We ran PW91 on a nanosheet of W3MoS7Te (remark: doubtful) and found that its IP is 5.33 eV. We ran r2SCAN on RbPF6 (R-3) and found that its total (electronic + ionic) dielectric constant is 4.5. We ran vdW-DF on monoclinic YNbO4 (uniaxial strain ∥ [001]: +0.75%) (remark: doubtful: this method may have relaxed the cell to another structure than the given one) and found that its direction-averaged hole mass mh (harmonic mean) is 2.140 m_0, its strain energy is -0.002 meV atom⁻¹ and its uniaxial tensile stress (negative in compression) is 0.196 GPa. When L12 Pt3Sn (P = 4 GPa) is calculated with r2SCAN, the unit-cell parameter a is 4.007 Å, the crystal density is 18.18 g/cm³, the mean nearest-neighbour (NN) spacing is 2.833 Å, the distance from platinum to the closest atom in its first coordination shell is 2.833 Å, the longest Pt–neighbour distance in the first coordination sphere is 2.833 Å and the change in cell volume is -1.696 %. When Pt3Sn (Pm-3m) at ambient pressure is measured, a = 4 Å (diffraction). We ran MS2 on Pb2SnI6 (P3m1) (+1.5% biaxial strain in the (0001) plane) (remark: doubtful) and found that its direction-averaged hole mass mh (harmonic mean) is 1.356 m_0. When CaGa2As2 (R-3m) (uniaxial strain ∥ [11-20]: -1%) is calculated with PBE, the average transverse strain is 0.228 %. When CaAg2GeO4 (I-42m) is calculated with PBEsol, the formation energy is -1.43 eV/atom. We ran MACE-MPA-0 (machine-learned potential) on Pb2SnHfO6 (P4/mmm) and found that its C44 is 70.69 GPa. We ran PBEsol on WMoC2 (P6_3/mmc) ((0001) in-plane biaxial strain of -1.5%) and found that its near-Fermi-level density of states (DOS, window half-width ≈ 0.2 eV) is 0.266 states/eV per atom, its strain energy is 12.21 meV atom⁻¹ and its average in-plane normal stress (+ tensile, − compressive) is -12.91 GPa. When Lu2MnS4 (Fd-3m) (+0.5% uniaxial strain along [110]) is calculated with PBEsol, the mean atomic volume is 22.2 Å³ per atom. Measurements on unstrained Lu2MnS4 (Fd-3m) find a volume of 23.26 Å³/atom (diffraction). When InGaP2 (Pmn2_1) is calculated with PBE, the unit-cell parameter a is 4.044 Å, the lattice constant b is 8.127 Å, the unit-cell parameter c is 5.725 Å, the crystal density is 4.351 g/cm³, the mean nearest-neighbour (NN) spacing is 2.427 Å and the distance from indium to the closest atom in its first coordination shell is 2.547 Å. We ran AM05 on NiAl (R-3m) (starting model isostructural with CuPt) and found that its near-Fermi-level density of states (DOS, window half-width ≈ 0.2 eV) is 0.409 states/eV per atom, its average Fermi velocity is 6.088 10⁵ m/s, its Voigt–Reuss–Hill shear modulus is 70.74 GPa, its E_Hill is 184.8 GPa, its C11 is 252.8 GPa and its C12 is 107.5 GPa. When NiAl (Pm-3m) is measured, the shear modulus is 71.5 GPa (polycrystal, 295 K). When NiAl (Pm-3m) is measured, the Young's modulus is 184 GPa (293 K). We ran MACE-MPA-0 (machine-learned potential) on MoNbN2 (P4/mmm) and found that its relative energy vs. the P-6m2 polymorph is 106.5 meV atom⁻¹. When Cu3Mn3BiSb2 (P3m1) is calculated with PBE, the net magnetic moment μ is 1.44 μB/atom. We ran rev-vdW-DF2 on Mo3WS8 (Imm2) ((010) in-plane biaxial strain of +1%) and found that its strain energy is 2.850 meV atom⁻¹ and its average in-plane normal stress (+ tensile, − compressive) is 2.677 GPa. We ran PET-OMat-S (machine-learned potential) on CoRu3Si4 (Pm) and found that its formation energy is -0.54 eV/atom. When Ga3Al3PAs5 (P3m1) is calculated with GFN1-xTB (tight binding), the C44 is 26.75 GPa, the polycrystalline Poisson's ratio ν (Hill average) is 0.285, the HV (empirical estimate) is 4.484 GPa, the isotropic aggregate VP is 4.820 km/s, the speed of sound (shear waves, polycrystal) is 2.643 km/s and the Debye temperature from elastic wave velocities is 310.1 K. When TiN (uniaxial strain ∥ [110]: -0.5%) is calculated with MEAM (force field), the strain energy is 0.370 meV atom⁻¹ and the uniaxial tensile stress (negative in compression) is -2.491 GPa. When a nanosheet of SnSSe (biaxial strain ε∥ = +2.4%) is calculated with rev-vdW-DF2, the lowest zone-center optical phonon frequency (negative if imaginary) is 124.2 cm-1. When Cu2SSe (P-6m2) (P = 12 GPa) is calculated with PBE, the mean atomic volume is 16.8 Å³ per atom. We ran PET-MAD-S 1.6 (machine-learned potential) on Pt2CuAl (P4/mmm) ((100) in-plane biaxial strain of +0.5%) and found that its mean atomic volume is 13.9 Å³ per atom. When MgLa2O4 (I4/mmm) is calculated with HSE06, the calculated E_gap is 3.89 eV. We ran CHGNet 0.3.0 (machine-learned potential) on Si7C (P-43m) ((001) in-plane biaxial strain of -3%) and found that its mean atomic volume is 16.9 Å³ per atom. When In2Ga3NAs4 (R3m) is calculated with r2SCAN, the formation energy is -0.30 eV/atom. When 2H-WSe2 ((0001) in-plane biaxial strain of +1%) is calculated with PBE0, the calculated E_gap is 2.01 eV. In the lab, unstrained WSe2 (P63/mmc) shows a band gap of 1.2 eV (indirect). When Pb2SeTe (P4/mmm) is calculated with MACE-MPA-0 (machine-learned potential), the mean atomic volume is 33.0 Å³ per atom. We ran SCAN on SnSi3C2Ge2 (Pmm2) (+3% biaxial strain in the (001) plane) and found that its mean atomic volume is 17.2 Å³ per atom. We ran PET-OMat-S (machine-learned potential) on Mn6FePtN2 (P4/mmm) and found that its Voigt–Reuss–Hill shear modulus is 55.82 GPa, its E_Hill is 140.6 GPa, its C11 is 169.1 GPa, its C12 is 69.39 GPa, its C13 is 44.01 GPa and its C33 is 227.1 GPa. When Mg2SnGeO6 (R3) is calculated with PBE (remark: doubtful: the result may have an error that comes from the set-up or the analysis), the average distance from the Mg site to its first coordination shell is 2.104 Å. When a nanosheet of MoSe2 (in the unit cell of MoS2) is calculated with Stillinger-Weber (force field) (remark: without LO-TO splitting), the top zone-centre optical mode is 398 cm-1. When Ga3Al5N8 (Cm) ((001) in-plane biaxial strain of -1%) is calculated with HSE06@PBE, the calculated minimum direct band gap is 4.683 eV. We ran PBEsol on ScInN2 (P-6m2) and found that its B0 is 158 GPa.